Simulation summary

Crystal	Space group	Case	experimental value	Functional	Remark	E$_{form}$ [eV per atom]
Cs1 F3 Pb1	Amm2, #38	-	-	PBEsol+D3(BJ)	doubtful: it includes the strain energy of another functional's geometry	-2.49
Li3 S4 V1	P-43m, #215	-	-	PET-OMAD-S (machine-learned potential)	-	-1.09
PdNiGeSi	Pmm2	-	-	DFT (PBEsol)	-	-0.41
ordered Sn$_{0.75}$Ge$_{0.25}$O	P2$_{1}$, #4	-	-	rev-vdW-DF2	-	-1.33
Sc2Zn2AlInO8	Cm	-	-	revPBE	doubtful: it includes the strain energy of another functional's geometry	-2.17
C3 Nb1 Ta2	P-3m1, #164	-	-	r2SCAN meta-GGA	-	-0.73
Ir1 Sb1 Te1	Pca2$_{1}$, #29	-	-	MACE-MPA-0 (machine-learned potential)	-	-0.42
ordered Mg$_{2}$Si$_{0.25}$Ge$_{0.75}$	Pm-3m, #221	-	-	PET-MAD-S 1.6 (machine-learned potential)	-	-0.32
wurtzite AlAs	P6$_{3}$mc, #186	-	AlAs (F-43m): formation enthalpy = -0.603 eV/atom (298 K)	rSCAN	doubtful: it includes the strain energy of another functional's geometry	-0.64
Pd1 Pt3 Si3 Sn1 Ti4	R3m, #160	-	-	r2SCAN meta-GGA	-	-0.93
Mo2 S2 Sb1	P2$_{1}$/m, #11	-	-	MACE-MPA-0 (machine-learned potential)	-	-0.53
Al2 As1 Bi1	R3m, #160	-	-	DFT (PBEsol)	-	-0.10
WMo3S8	Pmm2	-	-	r2SCAN meta-GGA	doubtful: it includes the strain energy of another functional's geometry	-0.99
Hf2 S5 Se1 Zr1	-	freestanding sheet	-	DFT (PBEsol)	-	-1.55
Heusler FeCo$_{2}$Ge	-	-	formation enthalpy = -46.39 kJ/mol (powder, 298 K, high-temperature direct synthesis calorimetry)	DFT (PBEsol)	-	-0.19
rock salt ScN	-	-	formation enthalpy = -284.5 kJ/mol (single crystal, 298 K)	SevenNet-0 (machine-learned potential)	-	-1.95
Mg1 O3 Sn1	C2/m, #12	-	-	LAK	doubtful: it includes the strain energy of another functional's geometry	-2.33
ordered In$_{0.2}$Ga$_{0.8}$P	Imm2, #44	-	-	PET-OMAD-S (machine-learned potential)	-	-0.35
Mo1 S2 Se2 W1	Pm, #6	-	-	DFT (PBE)	doubtful: it includes the strain energy of another functional's geometry	-0.74
Ga1 In5 Se4 Te2	-	freestanding sheet	-	DFT (PBEsol)	-	-0.39
Co1 Ge1 Ni3 Si3	Pm, #6	-	-	DFT-LDA	-	-0.49
Na2 S1	Fm-3m, #225	-	formation enthalpy = -364.8 kJ/mol (298 K)	DFT-LDA	-	-1.16
ordered Hf$_{0.5}$Ti$_{0.5}$Si	P2$_{1}$/m, #11	-	-	DFT (PBEsol)	doubtful: it includes the strain energy of another functional's geometry	-0.85
Cd2 Hg2 Se3 Te1	P3m1, #156	-	-	DFT (PBEsol)	-	-0.34